Calculated properties

At the DFT-PBE level, simple cubic Sn shows a density of states within about 0.4 eV of the Fermi level of 0.581 states/eV per atom.
According to DFT (LDA), GeC (P63/mmc) has a volume of 17.2 Å³ per atom.
At the RPBE level, monoclinic HfIrO₈V₂ (No. 12) shows a magnetic moment of 0.08 μB per atom.
At the GLLB-SC level, tetragonal O₆Sr₂TiZr (No. 124) (+3% (001) biaxial strain) (remark: doubtful) shows an electron effective mass of 1.05 electron masses.
At the DFT-PBE level, Pb2GaSbO6 (P4/mmm) (+1% biaxial strain in the (100) plane) shows a volume of 13.2 Å³ per atom.
At the r2SCAN+D3(BJ)-ATM level, hexagonal HfO₄Si (No. 187) (-2% (101̄0) biaxial strain) shows an energy relative to the unstrained cell of 6.375 meV/atom and a mean in-plane stress, positive in tension of -2.138 GPa.
At the rev-vdW-DF2 level, HfS2 (P-3m1) (on the lattice of HfSe2) (remark: without LO-TO splitting) shows a highest zone-center phonon of 302 cm⁻¹. Measurements on unstrained HfS2 (P-3m1) find a highest zone-centre phonon of 336 cm⁻¹ (single crystal, Raman scattering).
According to r2SCAN+D3(BJ), tetragonal F₂Na₅P (No. 123) (6 GPa) (remark: doubtful) has a density of states within about 0.2 eV of the Fermi level of 0.066 states/eV per atom.
According to GFN1-xTB (tight binding), a sheet of PbSe (biaxially strained in plane by +4.8%) has an energy relative to the unstrained cell of 59.61 meV/atom and a mean in-plane stress, positive in tension of 4.479 N/m.
According to DFT-PBEsol, FeAsS (P21/c) (+1% biaxial strain in the (100) plane) has a volume of 14.2 Å³ per atom. In the lab, unstrained FeAsS (P21/c) shows a volume of 14.62 Å³/atom (diffraction).
According to DFT (LDA), Ni4SiGeO8 (F-43m) (remark: doubtful: the gap is so narrow that the bands may be inverted) has an electron effective mass of 0.62 electron masses.
At the DFT (LDA) level, orthorhombic AlAsGa₃P₂Sb (No. 39) (remark: doubtful: it includes the strain energy of another functional's geometry) shows a formation energy of -0.35 eV per atom.